Mn3Pb (Fm-3m) by DFT-HSE06 (remark: not the ground state) => cell volume per atom 20.1 Å3/atom
purple plague (AuAl2) (Fm-3m) by DFT-r2SCAN => cell volume per atom 18.1 Å3/atom; vs experiment: volume 18.00 Å³/atom (diffraction)
Sc3InO4Cl2Br2 (Fmm2) by MACE-MPA-0+D3(BJ) (machine-learned potential) => cell volume per atom 19.6 Å3/atom
ordered Mg0.4Cd0.6S (R-3m) by DFT-PBEsol => cell volume per atom 18.8 Å3/atom
Lu2TeSeH2 (P-6m2) by DFT-PBEsol => cell volume per atom 16.2 Å3/atom
RuPd5 (P-62m), +3% uniaxial strain along [11-20] by SCAN+rVV10 => cell volume per atom 14.6 Å3/atom
LiMgLaPd2 (I-4m2), +0.8% uniaxial deformation along [100] by PET-OMAD-S (machine-learned potential) => cell volume per atom 19.9 Å3/atom
ordered Mg0.25Cd0.75S (P3m1), +1.5% uniaxial deformation along [0001] by DFT-r2SCAN => cell volume per atom 24.9 Å3/atom
BaV2PdO8 (P-3), +2% biaxial strain in the (11-20) plane by SevenNet-l3i5 (machine-learned potential) => cell volume per atom 15.9 Å3/atom
CsNa2RhCl6 (R-3), at a pressure of 2 GPa by DFT (LDA) => cell volume per atom 24.9 Å3/atom
BaMgGe (P4/nmm) by HSE12+SOC => cell volume per atom 28.8 Å3/atom; vs experiment: volume 28.42 Å³/atom (diffraction)
cesium tin tribromide (I4/mcm) by PBEsol0 => cell volume per atom 37.8 Å3/atom
LaAg2Al2 (I4/mmm), +0.75% biaxial strain in the (110) plane by DFT-r2SCAN => cell volume per atom 21.7 Å3/atom
Y3Si2 (P4/mbm) by DFT-PBEsol => cell volume per atom 23.0 Å3/atom
WMoPtNi (Pmmm) by DFT-HSE06 => cell volume per atom 14.0 Å3/atom
AlB4N5 (I-4) by PET-OMAD-S (machine-learned potential) => cell volume per atom 6.7 Å3/atom